Computed values

Q: What does vdW-DF-cx+U+SOC give for a neutral W vacancy (4-fold site) in W2NdKO8 in C2/m (24-atom supercell)?
A: The net spin moment of the cell is 5.907 μB, the largest spin moment on one atom is 2.797 μB and the largest orbital moment on one atom, in size is 1.693 μB.

Q: What does r2SCAN+rVV10 give for InSc2YN4 in P2/m?
A: The hole mass (harmonic mean over directions) is 0.440 m_e.

Experimentally, bulk Bi2Se2Te (alloy, R-3m) has a band gap of 0.25 eV (ARPES at 10-80 K).
Q: What does HISS give for a sheet of Bi2Se2Te in R3m (2 layers)?
A: The calculated band gap is 1.0 eV.

Q: What does revPBE0 give for Zn2MgS3 in I-4m2?
A: The calculated widest gap near the Fermi level is 4.423 eV and the calculated gap between filled and empty levels is 4.423 eV.

Q: What does HSEsol give for HgRh2Pd2La in Imm2?
A: The calculated band gap is 0.0 eV.

Q: What does r2SCAN+rVV10 give for Sn substituting for Si in SrTiSi2O7 in Cmcm (1 in 8) (remark: doubtful: the cell isn't fully relaxed)?
A: The substitution energy is 5.5 eV.

Q: What does SevenNet-l3i5 (machine-learned potential) give for Sc3PdSn2 in P4/mmm?
A: The bulk modulus is 74 GPa.

Q: What does DFT-PBEsol give for Nb substituting for Hf in HfTi4C2N3 in I4mm (1 in 5)?
A: The density of states within about 0.4 eV of the Fermi level is 0.328 states/eV per atom.

Q: What does DFT-HSE06 give for the (010) surface of Cs2CaClI3 in Immm (12.1 Å film)?
A: The ionization potential is 6.3 eV.

Q: What does DFT-r2SCAN give for neutral interstitial O in SnCu6O8 in Fm-3m (30-atom supercell)?
A: The largest shift of a host atom is 0.270 Å.

Q: What does DFT (LDA) give for a Zn5MgO6(100) slab in C2/m (12.8 Å thick)?
A: The electron affinity is 4.5 eV.

Q: What does r2SCAN+SOC give for the (100) surface of LaPdGeP in P4/nmm (10.4 Å film) (remark: doubtful: it includes the strain energy of another functional's geometry)?
A: The surface energy is 1.2 J/m².

Q: What does DFT-HSE06 give for a Ca-on-Y substitution in NiIrY2 in Fm-3m (on 1 of 16 sublattice sites) (remark: doubtful: it includes the strain energy of another functional's geometry)?
A: The substitution energy is 1.0 eV.

Task: estimate the DFT-r2SCAN result for a Zr-on-Nb substitution in Mo5Nb2Ta in I4/mmm (on 1 of 8 sublattice sites).
Answer: substitution energy 0.5 eV

Task: estimate the rVV10 result for a Cd-on-Al substitution (site 1 of 3) in Al4In3MgSr2 in P-4m2 (on 1 of 16 sublattice sites) (remark: doubtful: it includes the strain energy of another functional's geometry).
Answer: substitution energy -0.2 eV

Q: What does DFT-r2SCAN give for the (010) surface of InAlPSb in Cc (17.0 Å film)?
A: The ionization potential is 5.2 eV.

Q: What does v2-sregTM give for Zr2HfSSe3Te2 in Cm?
A: The density of states within about 0.4 eV of the Fermi level is 0.150 states/eV per atom.

Q: What does r2SCAN+D3(BJ)-ATM give for a neutral Sc vacancy (site 2 of 3) in InSc2N3 in P4/mmm (48-site supercell, all Δμ = 0 relative to the elemental phases)?
A: The formation energy is 10.1 eV.

Q: What does HISS give for the (110) surface of Y3CuO6 in P-1 (11.5 Å film)?
A: The calculated band gap is 2.9 eV.

Q: What does DFT-HSE06 give for Se substituting for S in Na2HSI in P-1 (1 in 6)?
A: The lattice constant a is 7.205 Å, the lattice constant b is 4.548 Å, the lattice constant c is 7.913 Å, the mean distance from the doped site to its nearest neighbour is 1.471 Å and the change in volume per atom is 1.190 %.

Task: estimate the DFT-HSE06 result for LaIrIn2 in Cmcm (remark: doubtful: it includes the strain energy of another functional's geometry).
Answer: formation energy -0.7 eV per atom

Task: estimate the DFT-PBEsol result for a FeWBaP2(100) slab in I-4m2 (5.8 Å thick).
Answer: density of states within about 0.2 eV of the Fermi level 0.664 states/eV per atom, spin polarisation near the Fermi level -45.22 % and largest spin moment on one atom 2.136 μB

Q: What does SCAN+rVV10 give for a Co-on-Fe substitution in FeAsO4 in C2 (on 1 of 4 sublattice sites)?
A: The net spin moment of the cell is 1 μB and the largest spin moment on one atom is 4.056 μB.

Task: estimate the optB88-vdW result for a V5Ti(100) slab in Cmmm (8.6 Å thick) (remark: doubtful: it includes the strain energy of another functional's geometry).
Answer: surface energy 2.5 J/m²